Formula; Space group; System; Theory; Remark; Atomic volume [Å3/atom]; expt.
rhombohedral Ru2RhNi2Ga5; R-3m; uniaxially strained by +0.5% along [0001]; PET-OMat-S (machine-learned potential); -; 13.4; -
tetragonal AgGaTe2; P-4m2; -; r2SCAN0; -; 30.3; AgGaTe2 (I-42d): volume 29.51 Å³/atom (diffraction)
hexagonal Ta4CdC3; P63/mmc; -; PBEsol; -; 13.1; -
Mg3SSe2; P3m1; -; PET-OMAD-S+D3(BJ) (machine-learned potential); -; 24.1; -
monoclinic SrCaPtCuAl4; C2; C2 atomic arrangement; r2SCAN; -; 20.8; -
Pd4Ag2AlZn; P4/mmm; -; r2SCAN; -; 15.0; -
orthorhombic NbWTa2Te8; Pmm2; -; r2SCAN+rVV10; -; 27.1; -
orthorhombic MnPd3Ni4; Immm; -; PBEsol; -; 12.4; -
rhombohedral KNbO3; -; (11-20) in-plane biaxial strain of -4.5%; LDA; -; 11.8; unstrained KNbO3 (P4mm): volume 12.98 Å³/atom (diffraction)
monoclinic Pd3PtNi6; Cm; ordered, space group Cm, 41% unlike pairs; PBEsol; -; 12.3; -
cubic LiLuNiSn; F-43m; -; r2SCAN; -; 16.6; -
Ga3AlPAs3; Pmm2; -1.5% uniaxial strain along [100]; PBEsol+D3(BJ); -; 21.6; -
orthorhombic MnSn2TaO8; Immm; -; r2SCAN; -; 11.7; -
orthorhombic AuCuO; Cmcm; -; MACE-MPA-0 (machine-learned potential); doubtful: it relaxed to a cell whose proportions differ from the given one's by over 8%; 16.0; -
tetragonal Ti2Nb2IrCu; P4/mmm; -; r2SCAN; -; 15.8; -
Ti2NbWCo4Al4; Cm; -; vdW-DF2; -; 14.5; -
monoclinic BiTaTe4; C2/m; -; rev-vdW-DF2; -; 31.6; -
hexagonal CdAl2HfO6; P-6m2; -; SevenNet-0 (machine-learned potential); -; 12.6; -
monoclinic ZrTiTe4; P2/m; (100) in-plane biaxial strain of +2.4%; LDA; -; 26.8; -
InMnI3; C2/m; -; rev-vdW-DF2; -; 39.0; -
trigonal In4Ga2Se5S; P3m1; uniaxially strained by +1.2% along [1-100]; r2SCAN+D3(BJ); -; 27.4; -
trigonal Sn5S6Te4; P3m1; (0001) in-plane biaxial strain of +1.6%; r2SCAN+D3(BJ); -; 26.9; -
triclinic C18H4Cl4As4S4; P-1; uniaxially strained by +1.5% along [001]; r2SCAN+D4; -; 16.1; -
monoclinic RuInO4; P21/c; -; PET-OMat-S (machine-learned potential); -; 12.1; -